[PW91] (110) aluminum antimonide surface (F-43m), 11.0 Å thick film: electron affinity = 4.09 eV; vs measured: electron affinity = 3.6 eV (single crystal, (110) face, 300 K)
[rSCAN] rock-salt KCl (Fm-3m), (110) surface, 6.6 Å film: electron affinity = 1.12 eV; vs measured: KCl (Fm-3m): electron affinity = 0.6 eV (published photoelectric threshold minus luminescence-excitation gap)